| compound | symmetry | system | method | remark | result | experiment |
|---|---|---|---|---|---|---|
| Hf2PbSrO6 | Fm-3m, #225 | - | PBEsol | - | V/N 13.8 Å3/atom | - |
| TlCdAg2 | Pmm2, #25 | -1% [100] uniaxial strain | PBE | - | V/N 21.3 Å3/atom | - |
| RuTiTe | F-43m, #216 | same cell size and shape as TiFeTe | r2SCAN | - | compression modulus 270 GPa | - |
| FeNi2 | I4/mmm | +0.8% biaxial strain in the (001) plane | SevenNet-0 (machine-learned potential) | - | ΔE vs. the undeformed cell 0.482 meV/atom; mean biaxial stress (tension positive) 0.872 GPa | - |
| Li2TaNbO6 | R3 | R3 order with 100% unlike pairs | MACE-MPA-0+D3(BJ) (machine-learned potential) | - | V/N 10.7 Å3/atom | - |
| elemental silicon-XII | - | under an applied pressure of 5 GPa | SCC-DFTB (tight binding) | - | calculated VBM–CBM gap 0.82 eV | Si (crystalline, Fd-3m) at ambient pressure: band gap 1.1 eV |
| W3N8 | Cmmm, #65 | - | PET-OMAD-S (machine-learned potential) | - | V/N 12.0 Å3/atom | - |
| Ga2TeSe | Cm | +3% shear strain between [100] and [010] | PBE+D3(BJ) | - | calculated VBM–CBM gap 0.00 eV | GaTe0.5Se0.5 (alloy, monoclinic, C2/m): band gap 1.8 eV (nanostructure, photoluminescence) |
| Sn2NiPd | Pmc21, #26 | -1.5% [010] uniaxial strain | PBEsol | doubtful | ΔE vs. the undeformed cell 0.708 meV/atom | - |
| ordered AlP0.75As0.25 | R3m, #160 | - | PET-OMAD-S (machine-learned potential) | - | V/N 21.0 Å3/atom | - |
| delafossite CuScO2 | R-3m, #166 | under an applied pressure of 3 GPa | PBEsol | - | conduction-band effective mass 0.63 m₀ | - |
| ordered Ge0.5Si0.5O2 | Cmmm, #65 | +1.6% [100] uniaxial strain, lateral dimensions fixed | PBE+D3 | - | conduction-band effective mass 0.30 m₀ | - |
| orthorhombic silicon(IV) sulfide | Ibam, #72 | - | optB88-vdW | - | formation enthalpy -0.78 eV atom⁻¹ | formation enthalpy -250 kJ/mol, or -0.88 eV/atom (298 K, thermochemical tables) |
| tetragonal lanthanum carbide | - | - | PET-OMat-S (machine-learned potential) | - | formation enthalpy -0.24 eV atom⁻¹ | formation enthalpy -0.246 eV/atom (298 K) |
| MnCr3Si4 | R3, #146 | - | LDA | - | calculated VBM–CBM gap 0.00 eV | - |
| alpha-anhydrous magnesium sulfate | - | +2.4% [010] uniaxial strain | PBEsol | - | V/N 11.2 Å3/atom | unstrained MgSO4 (Cmcm): volume 11.03 Å³/atom (300 K, diffraction) |
| ordered K0.5Li0.5TaO3 | Cmmm, #65 | - | SevenNet-0 (machine-learned potential) | - | compression modulus 136 GPa | - |
| rutile GeO2 | P42/mnm | at 10 GPa | GW (G₀W₀@LDA) | - | calculated lowest direct band-gap energy E_dir 4.304 eV | GeO2 (rutile, P42/mnm) at ambient pressure: band gap 4.68 eV (10 K, optical absorption) |
| Ni6Pd | Immm, #71 | under biaxial strain of +0.8% in the (010) plane | PET-OMat-S (machine-learned potential) | - | ΔE vs. the undeformed cell 0.863 meV/atom; mean biaxial stress (tension positive) 1.450 GPa | - |
| GeSi2N4 | Pm, #6 | +1.6% [001] uniaxial strain, lateral dimensions fixed | PBEsol | - | conduction-band effective mass 0.41 m₀ | - |
| ZrAl3-type TlPd3 | I4/mmm, #139 | under biaxial strain of +1% in the (110) plane | PET-OMAD-S (machine-learned potential) | - | ΔE vs. the undeformed cell 1.828 meV/atom; mean biaxial stress (tension positive) 1.828 GPa | - |
| CsCl-type rubidium bromide | - | same cell size and shape as CsBr | PBE | - | calculated VBM–CBM gap 3.83 eV | unstrained RbBr (rocksalt, Fm-3m): band gap 7.4 eV |
| h-boron nitride | P63/mmc, #194 | -0.75% [0001] uniaxial strain | non-SCC DFTB+LJ (tight binding) | - | conduction-band effective mass 0.57 m₀ | - |
| SnCdSeTe | P4/mmm, #123 | - | PET-MAD-S 1.6 (machine-learned potential) | - | Hill shear modulus 25.82 GPa; E_VRH 66.20 GPa; elastic constant C11 94.55 GPa; elastic constant C12 47.06 GPa; elastic constant C13 21.34 GPa; elastic constant C33 90.46 GPa | - |
| ordered Ge2.5Sn0.5N4 | Pm, #6 | - | mBJ | - | conduction-band effective mass 0.28 m₀ | - |
| silver indium ditelluride (AgInTe2) | P-4m2, #115 | - | PBEsol | - | lowest q = 0 optical phonon frequency ν_opt (minus sign if imaginary) 31.32 cm-1 | - |
| PbBaS2 | R-3m, #166 | -2% [11-20] uniaxial strain | PET-OMAD-S (machine-learned potential) | - | ΔE vs. the undeformed cell 1.812 meV/atom; uniaxial stress (tension positive) -0.990 GPa | - |
| Rh6ScC2S2 | Pm, #6 | - | PBEsol | - | average distance from the S site to its first coordination shell 2.312 Å | - |
| ordered Cs0.5Rb0.5LuSe2 | P1, #1 | - | PBE | - | formation enthalpy -1.69 eV atom⁻¹ | - |
| Sn2PbAu2In | R3m, #160 | - | MACE-MPA-0 (machine-learned potential) | - | lowest q = 0 optical phonon frequency ν_opt (minus sign if imaginary) 32.31 cm-1 | - |
| Al3As2Sb | Imm2, #44 | - | PBE | doubtful | static dielectric constant 12.5 | - |
| cubic lanthanum aluminium oxide | - | under biaxial strain of +0.8% in the (001) plane | PBE | - | V/N 11.2 Å3/atom | unstrained LaAlO3 (Pm-3m): volume 11.08 Å³/atom (diffraction) |